Calculated properties

* HfTi₄C₂N₃ (Imm2), -2% biaxial strain in the (001) plane: PET-OMat-S (machine-learned potential) mean atomic volume 10.0 Å3/atom
* Hf3SnO8 (P-4m2): DFT (LDA) mean atomic volume 10.7 Å3/atom
* Cs4ZnCl6 (Im-3m), at 3 GPa: DFT-PBE mean atomic volume 36.3 Å3/atom
* Pb₂GaSbO₆ (P4/mmm), +1% biaxial strain in the (100) plane: PET-OMAD-S (machine-learned potential) mean atomic volume 12.7 Å3/atom
* Ge₅Si (P3m1): GFN1-xTB (tight binding) mean atomic volume 23.9 Å3/atom
* NaTiNCl (R3m): DFT-PBEsol mean atomic volume 14.6 Å3/atom
* Pt₅Pd₃Si₈ (Pm): DFT-PBE mean atomic volume 15.3 Å3/atom
* Ag₃Cu₃Sn₂ (Pmm2), +2% biaxial strain in the (001) plane: DFT-r2SCAN mean atomic volume 16.9 Å3/atom
* Ni₂InSb (Immm), at 2 GPa: RPBE mean atomic volume 16.4 Å3/atom
* Be2RuPt (P4/mmm), at 2 GPa: CHGNet 0.3.0 (machine-learned potential) mean atomic volume 11.0 Å3/atom
* orthorhombic tridymite (SiO₂) (C222₁): DFT (LDA) mean atomic volume 12.9 Å3/atom [expt.: volume = 15.08 Å³/atom (diffraction)]
* V₂MoRu (Fm3̄m), at 4.5 GPa: DFT-r2SCAN mean atomic volume 13.6 Å3/atom
* Cd₂AsCl (R3m), at 2 GPa: DFT (LDA) mean atomic volume 26.4 Å3/atom
* ZnIn₂PbO₆ (P6̄m2): DFT-r2SCAN mean atomic volume 13.2 Å3/atom
* ordered Ga₀.₅Al₀.₅As₀.₂₅Sb₀.₇₅ (R3m), -1.5% biaxial strain in the (0001) plane: DFT-PBEsol mean atomic volume 26.9 Å3/atom
* NaScSTe (R3m), R3m order with 33% unlike pairs: DFT-PBE mean atomic volume 24.6 Å3/atom